compound, symmetry, system, expt., functional, result
V6MgO5F19, "P1, triclinic", -, -, r2SCAN+U, ρ 3.21 g/cm^3; energy relative to the most stable decomposition products 50 meV/atom
copper metavanadate (CuV2O6), "P-1, triclinic", -, -, HSE06, volume 13.1 Å^3/atom
Hf4Cu3SrO12, "Im-3, cubic", -, -, r2SCAN+U, largest atomic magnetic moment 0.70 μB; volume magnetization μ0M 0.00 T; E(lowest non-FM order) − E(FM) -2 meV per magnetic atom
alpha-potassium tetrafluoroargentate(II), -, -, "volume = 17.95 Å³/atom (200 K, diffraction)", r2SCAN, volume 17.6 Å^3/atom
(C6H16O2N2)(HI2O6)(IO3), "P2_1, monoclinic", -, -, HSE06, calculated E_gap 4.75 eV
Al2MgSiN4, "Pc, monoclinic", -, -, r2SCAN, bulk modulus K 199 GPa
HgCd2Te2Se, Cmc21, (010) surface, -, r2SCAN+rVV10, surface formation energy 0.30 J m⁻²
InCo2Pr, "Pmma, orthorhombic", -, -, PBEsol, ΔHf -0.19 eV atom⁻¹
N2H2O2, "C2/c, monoclinic", -, "formation enthalpy = -89.5 kJ/mol (solid, single crystal, 298 K, nitramide)", rev-vdW-DF2, ΔHf -0.30 eV atom⁻¹
Cr5GeB2, "I4/mcm, tetragonal", -, -, r2SCAN, modulus of rigidity (G) 139.5 GPa; modulus of elasticity 322 GPa
Ca4P2O, I4/mmm, -, -, r2SCAN, volume 21.6 Å^3/atom
Ag2GeSeS2, "Cmc2_1, orthorhombic", (010) surface, -, r2SCAN+rVV10, surface formation energy 0.36 J m⁻²